{"formula": "CdZn3SeTe3", "sg": "Amm2", "xc": "r²SCAN", "frequency of the lowest Γ-point optical mode (negative values denote imaginary frequencies) [cm^-1]": 39.64}
{"formula": "silver calcium cobalt hydride AgCaCoH6", "sg": "F-43m", "xc": "PET-OMat-S+D3(BJ) (machine-learned potential)", "frequency of the lowest Γ-point optical mode (negative values denote imaginary frequencies) [cm^-1]": 90.73}
{"formula": "L12 Rh3Ta", "case": "+2.4% uniaxial strain along [001]", "xc": "PET-OMAD-S (machine-learned potential)", "frequency of the lowest Γ-point optical mode (negative values denote imaginary frequencies) [cm^-1]": 123.0}
{"formula": "Al4InAsSb4", "sg": "R3m", "case": "+1.5% uniaxial strain along [11-20]", "xc": "GGA-PBEsol", "frequency of the lowest Γ-point optical mode (negative values denote imaginary frequencies) [cm^-1]": 29.45}
{"formula": "copper indium selenide CuInSe2", "sg": "P3m1", "measured": "CuInSe2 (I-42d): thermal conductivity = 5 W/(m K) (polycrystal, 295 K, less the electrons' part, laser flash); CuInSe2 (chalcopyrite, I-42d): thermal conductivity = 0.086 W/(cm K)", "xc": "r²SCAN", "frequency of the lowest Γ-point optical mode (negative values denote imaginary frequencies) [cm^-1]": 35.04, "κ_l,avg (300 K) [W m⁻¹ K⁻¹]": 3.842, "κ_lat ⊥ c at room temperature [W m⁻¹ K⁻¹]": 4.727, "κ_l,avg (300 K, no isotope scattering) [W m⁻¹ K⁻¹]": 3.862}
{"formula": "HfZr3N4", "sg": "Pmmm", "xc": "GGA-PBEsol", "frequency of the lowest Γ-point optical mode (negative values denote imaginary frequencies) [cm^-1]": 126.0, "λ": 0.668, "electron mean free path λ (300 K) [nm]": 6.061}
{"formula": "MgAuZn2Se4", "sg": "I-42m", "case": "+2.4% biaxial strain in the (001) plane, other dimensions held", "xc": "HSE06", "frequency of the lowest Γ-point optical mode (negative values denote imaginary frequencies) [cm^-1]": 39.47}
{"formula": "Ca2Sb2O7", "sg": "C2/m", "xc": "SOGGA", "frequency of the lowest Γ-point optical mode (negative values denote imaginary frequencies) [cm^-1]": 77.98}